Simulation summary

MACE-MPA-0 (machine-learned potential) gives monoclinic GeHfO8Ti2 [P2, No. 3] a cell volume per atom of 12.2 Å³ per atom.

GGA-PBEsol gives ScBN2 [P3m1] a calculated band gap of 1.91 eV.

GGA-PBEsol predicts that PbTiO3 [R3m] has a cell volume per atom of 12.3 Å³ per atom. Measurements on PbTiO3 (P4mm) find a volume of 12.68 Å³/atom (298 K, diffraction).

GGA-PBE predicts that orthorhombic NbO4Sc [Cmmm, No. 65] has a harmonic average of the effective mass of holes over crystal directions of 2.193 m0.

DFT-LDA gives rhombohedral MoN2Ru [R-3m, No. 166] (P = 2 GPa) a calculated band gap of 0.00 eV.

WC gives a sheet of Cd2ZnCl6 an electron affinity χ of 3.71 eV.

GGA-PBE gives rhombohedral In2N8Sc5Y [R3m, No. 160] (+1.5% [11-20] uniaxial strain) a cell volume per atom of 12.4 Å³ per atom.

GGA-PBE predicts that SbGaN2 [P3m1] has a calculated band gap of 0.00 eV.

GGA-PBEsol predicts that hexagonal AsFeMn [P-62m, No. 189] has a calculated band gap of 0.00 eV.

GGA-PBE gives monoclinic Pb5S4Se [C2/m, No. 12] (+1.5% equibiaxial strain in (001)) a cell volume per atom of 28.1 Å³ per atom.

DFT-LDA gives C54 Si2Ti [Fddd, No. 70] (+2.4% [100] uniaxial strain) a longest Si bond length in the first coordination shell of 2.791 Å and an average transverse strain of -0.315 %.

GGA-PBEsol gives wurtzite AlN (+0.75% equibiaxial strain in (0001)) an E_strain of 1.595 meV atom⁻¹ and an average in-plane normal stress (+ tensile, − compressive) of 3.290 GPa.

GGA-PBE predicts that rhombohedral CdF6Sn [R-3, No. 148] has a cell volume per atom of 16.7 Å³ per atom. Measurements on it find a volume of 15.06 Å³/atom (diffraction).

BLYP gives B2 FeCo [Pm-3m] an average DOS within approximately ±0.2 eV of the Fermi level of 0.741 states/eV per atom, a spin polarization around the Fermi energy of -63.17 % and a largest atomic spin magnetic moment of 2.729 μ_B. Experimentally, FeCo (Pm-3m) has an ordered moment of 2.9 μB (for Fe, ordered alloy, neutron diffraction and magnetometer).

DFT-LDA predicts that monoclinic IrNiRu2Si8 [P2/m, No. 10] has an average DOS within approximately ±0.4 eV of the Fermi level of 0.423 states/eV per atom.

GGA-PBE predicts that monoclinic Au2Ga2S3Se [Pm, No. 6] has a volumetric mass density of 7.564 g/cc, an average nearest-neighbor distance ⟨d_NN⟩ of 2.503 Å, a lattice constant a of 3.877 Å, a length of lattice vector b of 3.758 Å, a lattice parameter c of 10.68 Å and a β (conventional cell) of 90.36 degrees.

PBE+D3 predicts that monoclinic NaSb2Se4Tl [C2/m, No. 12] has an electron effective mass of 0.19 m0.

DFT-LDA predicts that monoclinic AlIn6N7 [C2/m, No. 12] (remark: doubtful: it includes the strain energy of another functional's geometry) has an E_f of -0.37 eV per atom.

DFT-LDA predicts that Cd2AsBr [P3m1] (remark: doubtful: it includes the strain energy of another functional's geometry) has an E_f of -0.22 eV per atom.

MACE-MPA-0 (machine-learned potential) predicts that tetragonal AlBIn6N8 [P-42m, No. 111] has an E_f of -0.15 eV per atom.

GGA-PBEsol predicts that trigonal O8Si2SnTi [P3, No. 143] (P = 4.5 GPa) has a volume strain ε_V of -11.93 %.

HSE predicts that tetragonal InN4Sc2Y [I-4m2, No. 119] has a calculated lowest direct bandgap of 1.864 eV.

GGA-PBEsol gives 10H-CSi [P3m1, No. 156] (+3.6% equibiaxial strain in (0001)) a calculated lowest direct bandgap of 2.925 eV. In experiments on unstrained CSi (cubic, F-43m), the smallest direct gap is 6.0 eV (300 K).

r²SCAN predicts that TiNbRu4Al2 [R-3m] has a cell volume per atom of 14.2 Å³ per atom.

HSE predicts that rhombohedral Al2DyLaO6 [R32, No. 155] has a magnetization M of 0.50 μB per atom.

DFT-LDA gives rhombohedral Ag3Br2Cl2Cu [R-3m, No. 166] a softest optical mode frequency at q = 0 (negative if unstable) of 39.91 cm⁻¹.

SevenNet-0 (machine-learned potential) gives tetragonal LaNbO6Sr2 [P4/mmm, No. 123] an E_f of -2.73 eV per atom.

r²SCAN gives tetragonal AlN2Y [I4_1/amd, No. 141] (remark: without LO-TO splitting) a highest Γ-point phonon frequency of 659 cm⁻¹.

GGA-PBEsol predicts that C14 Mn2Ti (-1.5% [1-100] uniaxial strain) has a calculated band gap of 0.00 eV.

PBE+D3(BJ) predicts that tetragonal MgO2Zn [I-42d, No. 122] has a calculated band gap of 2.10 eV. Measurements on Mg0.5Zn0.5O (alloy) find a band gap of 4.5 eV (film).

vdW-DF-C09 predicts that rhombohedral LaLu2O6Y [R32, No. 155] has an electron effective mass of 0.51 m0.

GGA-PBEsol gives cubic Ni3Pt [Pm-3m, No. 221] (lattice fixed to that of MnNi3) a softest optical mode frequency at q = 0 (negative if unstable) of 186.2 cm⁻¹.